DFT results

At the HSE level, CaAg2Cd9 (I41/amd) shows a computed band-gap energy of 0.00 eV.

At the HSE level, MnSc3O6 (R-3) shows a computed band-gap energy of 1.84 eV.

According to an optimally tuned hybrid with spin-orbit coupling, Be₂Ge₂AsP₃ (C2) has a computed band-gap energy of 1.49 eV.

At the r²SCAN level, LiAl₇Ti₈N₁₆ (P1̄) shows a computed band-gap energy of 0.00 eV.

At the r²SCAN level, Ga₇Ti₃₂N₂₄S (P6̄m2) (spin-paired calculation) shows a computed band-gap energy of 0.00 eV.

At the r²SCAN level, Tm₃Pd₄Ge₄ (Immm) (remark: 4f levels left out) shows a computed band-gap energy of 0.00 eV.

At the HSE level, CdSb2O6 (P-31m) shows a computed band-gap energy of 3.54 eV. Measurements on it find an optical gap of 3.48 eV (at an unstated temperature, from a diffuse-reflectance Tauc plot, on a powder).

At the HSE level, CsEuAsS₃ (P2₁/c) shows a computed band-gap energy of 2.05 eV. In the lab, it shows a band gap of 2.0 eV.

According to r2SCANh, In₈Al₂₃BP₃₂ (P4̄2m) has a computed band-gap energy of 2.43 eV.

According to HSE, AgFeS₂ (I4̄2d) has a computed band-gap energy of 1.88 eV. Experiment gives AgFeS2 (I-42d) a band gap of 0.88 eV (nanostructure, optical measurements on nanowire ensembles).

According to an optimally tuned hybrid with spin-orbit coupling, MgHgSe₂ (I4̄2d) has a computed band-gap energy of 2.04 eV.

At the HSE level, CuPO₃ (R3̄) shows a computed band-gap energy of 3.59 eV.

At the G0W0 with spin-orbit coupling level, Ge₂TeSe (R3̄m) shows a computed band-gap energy of 0.36 eV.

According to G0W0 with spin-orbit coupling, LaSbO4 (P21/c) has a computed band-gap energy of 4.62 eV.

At the r²SCAN level, NbBe₄ (I4/mmm) shows a computed band-gap energy of 0.00 eV.

At the HSE level, KHgBr3 (C2/c) shows a computed band-gap energy of 2.41 eV.

At the HSE level, Tl₂Cu₂SnS₄ (Ibam) shows a computed band-gap energy of 1.03 eV. In the lab, Tl2Cu2SnS4 (Ibam) shows a band gap of 1.4 eV (powder).

At the r2SCAN+rVV10 level, Pb₃GeTe₄ (P4/mmm) shows a computed band-gap energy of 0.72 eV.

According to HSE, Cu₂HgSiTeS₃ (Cm) has a computed band-gap energy of 1.24 eV.

At the HSE level, ZnBe₂S₃ (Cc) shows a computed band-gap energy of 4.08 eV.

At the HSE06 with spin-orbit coupling level, InGe₂SbTe₅ (P3m1) shows a computed band-gap energy of 0.00 eV.

According to r²SCAN, Sc₆RuBi₂ (P6̄2m) has a computed band-gap energy of 0.00 eV.

According to HSE, příbramite (CuSbSe₂) (Pnma) has a computed band-gap energy of 1.21 eV. As measured, it has an optical gap of 1.05 eV.

According to r²SCAN, Hf20RhAg3Sn12 (P-31m) has a computed band-gap energy of 0.00 eV.